First-principles data

Y-In compound Y3In5 [No. 63], axes b < a < c
functional: r2SCAN
cell parameter a: 9.887 angstrom
b lattice parameter: 8.055 angstrom
c-axis lattice parameter: 10.366 angstrom

wurtzite GaN with Sc on 16.7% of the cation sites, (0001) film at +1% biaxial strain, one quasi-random Ga40Sc8N48 cell
functional: LDA
remark: not checked against measurements
a-axis lattice constant: 3.240 angstrom
c-axis lattice parameter: 5.116 angstrom

Pd3S (palladium sulfide) [No. 63], axes b < c < a
functional: r2SCAN
cell parameter a: 7.360 angstrom
b lattice parameter: 5.351 angstrom
c-axis lattice parameter: 6.410 angstrom

layered hexagonal (held flat) GaN, clamped to the wurtzite phase's (0001) plane at 0% biaxial strain
functional: PBEsol
remark: not checked against measurements
a-axis lattice constant: 3.183 angstrom
c-axis lattice parameter: 5.069 angstrom

NbRuB (niobium ruthenium boride) [No. 51], axes b < c < a
functional: r2SCAN
cell parameter a: 10.909 angstrom
b lattice parameter: 3.148 angstrom
c-axis lattice parameter: 6.371 angstrom
experimental value: a = 10.87, b = 3.173, c = 6.35 Å (X-ray diffraction, on the paper's own axes)

rutile-type TiO2, (001) film at 0% biaxial strain, space group I212121, the ideal rutile cell's axes a ≤ b
functional: PBEsol
remark: not checked against measurements; its symmetry isn't settled
a-axis lattice constant: 4.593 angstrom
b-axis lattice constant: 4.593 angstrom
c-axis lattice constant: 2.939 angstrom
unit-cell volume per formula unit (V/Z): 31.00 Å^3

polar o-phase (Pca21) Hf0.5Zr0.5O2 containing uncompensated O vacancies at a site concentration of 6.25%, stress-free, one quasi-random Hf16Zr16O60 cell
functional: r2SCAN+rVV10
remark: not checked against measurements
a-axis lattice constant: 5.246 angstrom
b lattice parameter: 5.043 angstrom
c-axis lattice parameter: 5.020 angstrom

LaNiIn4 [Cmcm], axes a < c < b
functional: r2SCAN
cell parameter a: 4.500 angstrom
b lattice parameter: 16.950 angstrom
c-axis lattice parameter: 7.237 angstrom
experimental value: a = 4.482, b = 16.895, c = 7.221 Å (X-ray diffraction, on the paper's own axes)

polar orthorhombic (Pca21) HfO2 with La on 6.25% of the cation sites, compensating vacancies on 1.56% of the O sites and uncompensated vacancies on 1.56% of the O sites, stress-free, one quasi-random Hf30La2O62 cell
functional: HSE06
remark: not checked against measurements
a-axis lattice constant: 5.273 angstrom
b lattice parameter: 5.055 angstrom
c-axis lattice parameter: 5.101 angstrom

ThMn12-type Be12Ti
functional: r2SCAN
cell parameter a: 7.325 angstrom
c-axis lattice parameter: 4.147 angstrom
experimental value: a = 7.36, c = 4.195 Å (ThMn12 type)

L12 LuPt3 [Pm-3m]
functional: PBEsol
cell parameter a: 4.025 angstrom
experimental value: a = 4.027 Å (diffraction)

wurtzite AlN with Mg on 8.33% of the cation sites and Si on 8.33% of the cation sites, (0001) film at 0% biaxial strain, one quasi-random Al40Mg4Si4N48 cell
functional: LDA
remark: not checked against measurements
a-axis lattice constant: 3.094 angstrom
c-axis lattice parameter: 4.953 angstrom

B-doped layered hexagonal Al0.75Sc0.25N (8.33% of cation sites, layers held flat), clamped to the wurtzite phase's (0001) plane at -2% biaxial strain, one quasi-random Al32Sc12B4N48 cell
functional: LDA
remark: not checked against measurements
a-axis lattice constant: 3.123 angstrom
c-axis lattice parameter: 4.591 angstrom

Ca/Zr co-substituted wurtzite AlN with cation-site fractions of 8.33% Ca and 8.33% Zr, (0001) film at +2% biaxial strain, one quasi-random Al40Ca4Zr4N48 cell
functional: PBEsol
remark: not checked against measurements
a-axis lattice constant: 3.278 angstrom
c-axis lattice parameter: 4.953 angstrom

SrGaGe (strontium gallium germanide) [No. 194]
functional: r2SCAN
cell parameter a: 4.250 angstrom
c-axis lattice parameter: 19.111 angstrom

Sr/Si co-substituted wurtzite GaN with cation-site fractions of 8.33% Sr and 8.33% Si, stress-free, one quasi-random Ga40Sr4Si4N48 cell
functional: r2SCAN+rVV10
remark: not checked against measurements
a-axis lattice constant: 3.216 angstrom
c-axis lattice parameter: 5.244 angstrom